Q: What does SevenNet-0 (machine-learned potential) give for ZnRhF6 (space group R-3)?
A: The volume per atom is 13.4 A^3/atom.

Q: What does PET-MAD-S 1.6+D3(BJ) (machine-learned potential) give for Cd2Hg4S3Se3 (space group P3m1, #156) (remark: without LO-TO splitting)?
A: The ω_max(Γ) is 274 cm⁻¹.

Task: estimate the r2SCAN+D3(BJ) result for TiPt3S4Se4 (space group P3m1) (at 1 GPa).
Answer: a 3.603 angstrom, unit-cell parameter c 21.02 angstrom, density 7.569 g cm⁻³ and average nearest-neighbor distance 2.458 angstrom

Task: estimate the r2SCAN+D3(BJ) result for Nb3TeI7 (space group P3m1, #156) (+1.6% [11-20] uniaxial strain).
Answer: CBM effective mass 0.95 mₑ

Q: What does PET-MAD-S 1.6 (machine-learned potential) give for Na2AgTlF6 (space group R3)?
A: The lowest Γ-point phonon frequency excluding acoustic modes (imaginary reported as negative) is 67.49 cm⁻¹.

Measurements on unstrained LuAuSi (P-6m2) find a volume of 18.79 Å³/atom (diffraction).
Q: What does PBEsol give for LuAuSi (space group P-6m2) (+0.75% uniaxial strain along [0001])?
A: The volume per atom is 18.7 A^3/atom.

Q: What does PBEsol give for KHg2Cl5 (space group Immm, #71) (remark: without LO-TO splitting)?
A: The ω_max(Γ) is 252 cm⁻¹.

Task: estimate the HSE06 result for Mg3NbAu4 (space group P4/mmm) (-1% biaxial strain in the (001) plane) (remark: doubtful: the k-mesh, or the interpolation on it, may be too coarse).
Answer: mean density of states in a window of roughly ±0.2 eV centred on EF 0.359 states/eV per atom

Task: estimate the M05-2X result for Li2EuGeS4 (space group I-42m, #121) (+0.75% (100) biaxial strain).
Answer: net spin moment 0.88 μB per atom

Task: estimate the PBEsol result for BaSr3Ce2O6 (space group C2, #5).
Answer: E_f -2.75 eV/atom

Task: estimate the PBEsol result for Li2MnCl4 (space group I-42m, #121) (uud state).
Answer: average nearest-neighbor distance 2.339 angstrom

Task: estimate the PET-OMat-S (machine-learned potential) result for Nb2MoNi (space group Fm-3m, #225).
Answer: lowest Γ-point phonon frequency excluding acoustic modes (imaginary reported as negative) 155.4 cm⁻¹